{"formula": "ordered AlP0.8As0.2", "sg": "I-4m2, tetragonal", "xc": "GGA-PBE", "lowest zone-center optical phonon frequency (negative if imaginary) [1/cm]": 86.85}
{"formula": "Ag6 Cu6 Sb1 Sn3", "sg": "Pmm2, orthorhombic", "xc": "GGA-PBEsol", "average DOS within approximately ±0.4 eV of the Fermi level [states/eV per atom]": 0.262}
{"formula": "ordered InSe0.75S0.25", "sg": "Cm, monoclinic", "xc": "HSE06@PBE", "calculated smallest valence-to-conduction band gap at the same k-point [eV]": 1.144}
{"formula": "ScInN2", "sg": "R-3m", "xc": "AM05", "mean atomic volume [Å3/atom]": 11.9}
{"formula": "ordered Cd0.5Hg0.5Te", "sg": "P3m1, trigonal", "case": "strained +1.8% in shear between [11-20] and [1-100]", "xc": "PET-MAD-S 1.6 (machine-learned potential)", "strain-induced change in total energy [meV/atom]": 0.503, "shear component of the stress tensor [GPa]": 0.235}
{"formula": "rock-salt SiC", "sg": "Fm-3m", "xc": "GGA-PBEsol", "mean atomic volume [Å3/atom]": 8.2, "observed": "SiC (24-layer polytype, R3m): volume 10.37 Å³/atom (diffraction)"}
{"formula": "ordered Hg0.5Zn0.5Te", "sg": "R3m, rhombohedral", "case": "+1.2% biaxial strain parallel to (11-20)", "xc": "Stillinger-Weber (force field)", "mean atomic volume [Å3/atom]": 31.3}
{"formula": "Cu3 In1 O7 Sr2", "sg": "Pmmm, orthorhombic", "xc": "PET-MAD-S 1.6 (machine-learned potential)", "mean atomic volume [Å3/atom]": 12.2}
{"formula": "ordered In1.5Ga0.5O3", "sg": "R3, rhombohedral", "case": "-3% biaxial strain parallel to (0001), zero out-of-plane strain", "xc": "HSE06@PBE", "calculated E_gap [eV]": 3.10}
{"formula": "zinc-blende BP", "sg": "F-43m", "xc": "GGA-PBE", "remark": "without LO-TO splitting", "highest Γ-point phonon frequency [1/cm]": 801, "observed": "highest zone-centre phonon 794 cm⁻¹ (zinc blende, 300 K, Raman scattering)"}
{"formula": "ScB7N8", "sg": "Cm", "case": "+1% uniaxial strain along [010]", "xc": "GFN1-xTB (tight binding)", "strain-induced change in total energy [meV/atom]": 1.924, "σ_uniaxial (tensile > 0) [GPa]": 6.743}
{"formula": "ordered Hf0.5Ti0.5S2", "sg": "P-3m1, trigonal", "xc": "optB88-vdW", "mean atomic volume [Å3/atom]": 20.8}
{"formula": "ordered Al0.25Ga0.75Sb", "sg": "P-43m, cubic", "case": "-2.4% biaxial strain parallel to (110)", "xc": "MACE-MPA-0+D3(BJ) (machine-learned potential)", "mean atomic volume [Å3/atom]": 27.9}
{"formula": "SmSI-type HfNCl", "case": "+1.6% biaxial strain parallel to (0001)", "xc": "PBEsol0", "calculated E_gap [eV]": 3.92, "observed": "unstrained HfNCl (β, R-3m): band gap 3.5 eV (indirect, approximate)"}
{"formula": "B1 Pb1 Sc3", "sg": "Pm-3m, cubic", "xc": "rSCAN", "average DOS within approximately ±0.2 eV of the Fermi level [states/eV per atom]": 0.222}
{"formula": "B1 N1", "case": "two-dimensional crystal", "xc": "PET-OMAD-S (machine-learned potential)", "formation energy per atom [eV/atom]": -1.36}
{"formula": "Ge1 P1 Se3", "sg": "C2/m, monoclinic", "xc": "rev-vdW-DF2", "average distance from the Ge site to its 6 nearest neighbors [Å]": 2.858}
{"formula": "ordered W0.5Mo0.5S2", "sg": "P-6m2, hexagonal", "case": "at p = 4 GPa", "xc": "PBE+D3(BJ)", "lowest zone-center optical phonon frequency (negative if imaginary) [1/cm]": 44.55, "average ε∞": 13.09, "n∞ (orientational average)": 3.619}
{"formula": "Al3 As2 P1", "sg": "P3m1, trigonal", "xc": "r²SCAN", "lowest zone-center optical phonon frequency (negative if imaginary) [1/cm]": 73.21, "average ε∞": 7.896, "n∞ (orientational average)": 2.810, "linear birefringence (e-ray index minus o-ray index)": 0.002}
{"formula": "MnFePt2", "sg": "P4/mmm", "xc": "GGA-PBEsol", "mean atomic volume [Å3/atom]": 13.6}
{"formula": "Sb2 Se2 Te1", "case": "two-dimensional crystal, under an in-plane biaxial strain of -0.8%", "xc": "DFT-LDA", "direction-averaged hole mass mh (harmonic mean) [mₑ]": 0.393, "strain-induced change in total energy [meV/atom]": 1.150, "average in-plane stress (tensile positive) [N/m]": -0.758}
{"formula": "Mg1 O1", "sg": "P6_3/mmc, hexagonal", "xc": "PET-OMAD-S (machine-learned potential)", "relative energy E_rel (reference: P42/mnm structure) [meV/atom]": 424.7}
{"formula": "IrCuAl", "sg": "Fmmm", "xc": "DFT-LDA", "average DOS within approximately ±0.2 eV of the Fermi level [states/eV per atom]": 0.495}
{"formula": "AlAs", "case": "sheet", "xc": "HSE06@PBE", "ionization energy [eV]": 5.66}
{"formula": "N2 Nb1 V1", "sg": "P-6m2, hexagonal", "xc": "optB88-vdW", "mean atomic volume [Å3/atom]": 10.0}
{"formula": "Bi1 O3 Ru1", "sg": "P4mm, tetragonal", "case": "at p = 5 GPa", "xc": "DFT-LDA", "mean atomic volume [Å3/atom]": 12.0}
{"formula": "Na2 O3 Se1", "sg": "P321, trigonal", "case": "+2.25% biaxial strain parallel to (0001), zero out-of-plane strain", "xc": "GGA-PBEsol", "calculated smallest valence-to-conduction band gap at the same k-point [eV]": 4.276}
{"formula": "Li1 Na1 O4 S1", "sg": "P6_3, hexagonal", "xc": "AM05", "calculated smallest valence-to-conduction band gap at the same k-point [eV]": 5.093}
{"formula": "löllingite-type RuAs2", "xc": "PET-MAD-S 1.6 (machine-learned potential)", "compression modulus [GPa]": 145}
{"formula": "ZrO2", "sg": "P42/nmc", "case": "+3% biaxial strain in the (001) plane, other dimensions held", "xc": "rigid-ion Morse (force field)", "remark": "doubtful", "strain-induced change in total energy [meV/atom]": 44.92, "average in-plane stress (σxx + σyy)/2 (tensile > 0) [GPa]": 20.27}
{"formula": "Ge1 N8 Si4 Ti1", "sg": "F-43m, cubic", "xc": "PET-MAD-S 1.6+D3(BJ) (machine-learned potential)", "formation energy per atom [eV/atom]": -1.08}
{"formula": "RbI", "case": "sheet", "xc": "r²SCAN", "calculated E_gap [eV]": 4.73}